First-principles data

- ε-InSe (P-6m2), substitutional Sc impurity at the Se site (Sc<sub>Se</sub>) (site 2 of 2), 1/16 substitution: r²SCAN+rVV10 (remark: doubtful: the moment doesn't fit the electron count, so bands are partly filled on this k-mesh) net spin magnetic moment per cell 0.558 μB, highest spin magnetic moment among all atomic sites 0.325 μB
- Zr<sub>2</sub>O, (010) film, ~8 Å thick, outermost Zr replaced by Ti: DFT (PBEsol) vacuum work function 3.54 eV
- BaSe3 (Cmcm): PET-OMAD-S (machine-learned potential) V/N 32.5 Å³/atom; vs observed: BaSe3 (P-421m): volume 28.15 Å³/atom (diffraction)
- Bi<sub>2</sub>Sb<sub>2</sub>S<sub>3</sub>Se<sub>3</sub>, substitutional P impurity at the Sb site (P<sub>Sb</sub>) (6-fold site) in a sheet, 1/12 substitution: HSE06 hybrid DFT (remark: doubtful: it includes the strain energy of another functional's geometry) substitution energy 0.57 eV